Relaxed structures from a DFT study of La on Si's site in Si3N4 (P31c)

They can include metastable forms and reference structures, such as a clean host or a free molecule. Learned potentials proposed many of the starting structures, and made any amorphous part.

A periodic cell (LaN48Si35, charge +1, net moment 2 μB), relaxed in HSE06 with forces of up to 0.15 eV/Å left:
84
Lattice="3.8763 -6.7139 5.6197 -7.7525 0 5.6197 -3.8763 -6.7139 -5.6197" pbc="T T T"
N -3.865 -6.713 -3.999
N -2.662 -8.846 -2.616
N -6.314 -6.649 -2.601
N -2.629 -4.553 -2.613
N -1.664 -11.271 -1.406
N -4.986 -9.311 -1.268
N -1.041 -6.362 -1.288
N -1.138 -2.628 -1.282
Si -3.482 -8.302 -1.192
N -3.875 -6.635 -1.212
N -8.787 -6.383 -1.244
Si -2.551 -5.533 -1.183
N -5.616 -4.396 -1.15
Si -5.503 -6.125 -1.143
Si -6.211 -9.53 -0.017
Si -7.981 -7.252 0.018
Si -0.266 -7.238 -0.01
Si -2.269 -2.899 -0.001
La -3.43 -10.979 0.132
Si -5.208 -3.264 0.072
N -2.66 -8.731 0.205
N -6.314 -6.783 0.213
N -2.652 -4.566 0.23
N -5.524 -9.038 1.528
N -8.779 -7.008 1.535
N -1.032 -6.999 1.53
N -1.672 -2.295 1.528
Si 0.316 -11.729 1.635
Si -10.301 -7.842 1.628
Si -2.55 -7.831 1.611
N -5.005 -4.082 1.572
Si -1.614 -0.566 1.627
N -1.294 -11.02 1.668
Si -5.478 -7.28 1.653
N -3.866 -6.689 1.682
Si -3.538 -5.003 1.658
N -7.734 -4.477 2.49
N 0.036 -4.474 2.535
N -3.871 -11.172 2.577
Si -7.967 -6.158 2.813
Si -0.19 -6.179 2.786
Si -6.169 -3.829 2.815
Si 1.65 -3.827 2.806
Si -9.075 -3.432 2.792
Si -1.307 -3.423 2.794
Si -4.105 -12.891 2.868
Si -5.26 -10.126 2.86
N -6.494 -11.315 3.027
Si -2.296 -10.504 2.983
N -2.626 -8.823 3.049
N 1.39 -6.846 2.993
N -6.321 -6.685 3.02
N -2.594 -4.574 3.032
N -6.52 -2.139 3.018
Si 2.296 -6.218 4.327
N -5.548 -4.397 4.338
N -4.981 -9.339 4.362
N -0.98 -6.36 4.37
Si -5.505 -6.128 4.445
Si -2.555 -5.569 4.44
Si -7.41 -1.729 4.445
Si -6.469 -12.292 4.462
Si -3.534 -8.385 4.471
N -3.861 -6.691 4.468
N -7.578 -8.799 5.113
N 0.024 -8.983 5.31
N -3.889 -2.215 5.276
Si -6.165 -9.603 5.62
Si -0.224 -7.335 5.615
Si -5.224 -3.268 5.6
N -6.578 -11.266 5.839
N -2.575 -8.775 5.845
N -6.339 -6.718 5.824
N 1.419 -6.72 5.805
N -2.58 -4.543 5.841
N -6.491 -2.12 5.831
N -5.503 -9.042 7.121
N -4.997 -4.074 7.11
Si -5.501 -7.316 7.22
N -1.002 -6.979 7.155
Si -2.552 -7.808 7.28
N -3.87 -6.693 7.258
Si -3.545 -4.995 7.255
N -3.841 -6.761 10.059

A periodic cell (LaN48Si35, charge +1, net moment 2 μB), relaxed in DD-RSH-CAM with forces of up to 0.16 eV/Å left:
84
Lattice="3.8763 -6.7139 5.6197 -7.7525 0 5.6197 -3.8763 -6.7139 -5.6197" pbc="T T T"
N -3.864 -6.716 -4.002
N -2.675 -8.85 -2.621
N -6.31 -6.638 -2.606
N -2.615 -4.563 -2.617
N -1.674 -11.281 -1.417
N -4.99 -9.317 -1.267
N -1.04 -6.364 -1.285
N -1.14 -2.626 -1.278
Si -3.49 -8.299 -1.195
N -3.878 -6.632 -1.219
N -8.784 -6.384 -1.244
Si -2.551 -5.536 -1.183
Si -5.503 -6.122 -1.144
N -5.619 -4.393 -1.144
Si -6.213 -9.533 -0.012
Si -7.98 -7.253 0.022
Si -0.258 -7.231 -0.006
Si -2.272 -2.898 0.002
La -3.425 -10.973 0.133
Si -5.209 -3.26 0.076
N -2.673 -8.72 0.199
N -6.312 -6.79 0.208
N -2.664 -4.563 0.224
N -5.527 -9.038 1.531
N -8.778 -7.006 1.538
N -1.032 -7.001 1.53
N -1.673 -2.298 1.53
Si 0.328 -11.738 1.636
Si -10.3 -7.843 1.627
Si -2.555 -7.827 1.603
N -5.007 -4.078 1.573
Si -1.613 -0.569 1.625
N -1.283 -11.024 1.69
Si -5.479 -7.279 1.651
N -3.869 -6.686 1.679
Si -3.542 -5.002 1.656
N -7.731 -4.476 2.507
N 0.031 -4.476 2.543
N -3.869 -11.174 2.581
Si -7.966 -6.156 2.817
Si -0.192 -6.181 2.786
Si -6.169 -3.827 2.819
Si 1.642 -3.832 2.802
Si -9.07 -3.432 2.797
Si -1.31 -3.427 2.795
Si -4.103 -12.891 2.87
Si -5.258 -10.129 2.86
N -6.488 -11.321 3.022
Si -2.302 -10.505 2.993
N -2.636 -8.826 3.04
N 1.39 -6.841 2.984
N -6.317 -6.674 3.015
N -2.591 -4.582 3.026
N -6.532 -2.14 3.012
Si 2.294 -6.223 4.32
N -5.545 -4.394 4.339
N -4.977 -9.343 4.362
N -0.978 -6.359 4.372
Si -5.502 -6.125 4.442
Si -2.555 -5.57 4.437
Si -7.411 -1.727 4.443
Si -6.468 -12.294 4.458
Si -3.534 -8.384 4.467
N -3.859 -6.691 4.463
N -7.561 -8.79 5.128
N 0.023 -8.979 5.325
N -3.888 -2.214 5.293
Si -6.153 -9.607 5.623
Si -0.223 -7.332 5.62
Si -5.223 -3.266 5.603
N -6.584 -11.266 5.833
N -2.57 -8.767 5.839
N -6.331 -6.721 5.818
N 1.421 -6.725 5.803
N -2.59 -4.543 5.836
N -6.484 -2.112 5.824
N -5.5 -9.044 7.124
N -5 -4.074 7.111
Si -5.5 -7.317 7.216
N -1.001 -6.979 7.158
Si -2.552 -7.807 7.277
N -3.87 -6.694 7.254
Si -3.548 -4.996 7.253
N -3.842 -6.761 10.055
